DFT results

r2SCAN meta-GGA run on Hf3N4 (Fd-3m), neutral Hf interstitial, 28-atom cell (remark: doubtful) finished: calculated widest gap near the Fermi level = 0.706 eV [experimental value: undoped Hf3N4 (I-43d): band gap = 2.05 eV (soft X-ray absorption and emission spectroscopy)]
DFT (PBEsol) run on LaTeCl (Pnma), Br substituting for Te, 12.5% Br finished: calculated widest gap near the Fermi level = 0.754 eV, calculated gap between filled and empty levels = 0.000 eV
r2SCAN meta-GGA run on Ge3Si5 (Cmm2) finished: calculated widest gap near the Fermi level = 0.594 eV, calculated gap between filled and empty levels = 0.594 eV
DFT-LDA run on wurtzite CdS (P63mc), neutral Cd vacancy, 36-atom cell (remark: doubtful: the moment doesn't fit the electron count, so bands are partly filled on this k-mesh) finished: calculated widest gap near the Fermi level = 0.846 eV, calculated gap between filled and empty levels = 0.000 eV [experimental value: undoped CdS (wurtzite, P63mc): band gap = 2.45 eV (direct)]
HSE06@PBE run on HgS3Zn2 (P3m1), Se on the S site (site 5 of 6), 1 of 18 replaced finished: calculated widest gap near the Fermi level = 1.117 eV, calculated gap between filled and empty levels = 1.117 eV
B3LYP run on AlO3Sc (R32), neutral vacant Al site, supercell of 40 atoms finished: calculated widest gap near the Fermi level = 4.479 eV, calculated gap between filled and empty levels = 1.412 eV, net spin moment of the cell = 3 μB, largest spin moment on one atom = 0.639 μB
r2SCAN meta-GGA run on CuPt-ordered AsGa2P, neutral Ga-on-As antisite, supercell of 28 atoms (remark: doubtful) finished: calculated widest gap near the Fermi level = 0.702 eV [experimental value: undoped GaP0.5As0.5 (alloy, F-43m): band gap = 2.05 eV]
HSE06@PBE run on 2H-Te2W finished: calculated widest gap near the Fermi level = 1.206 eV, calculated gap between filled and empty levels = 1.206 eV [experimental value: Te2W (1T' monolayer, Pmn21): band gap = 0.06 eV (monolayer, film, ARPES)]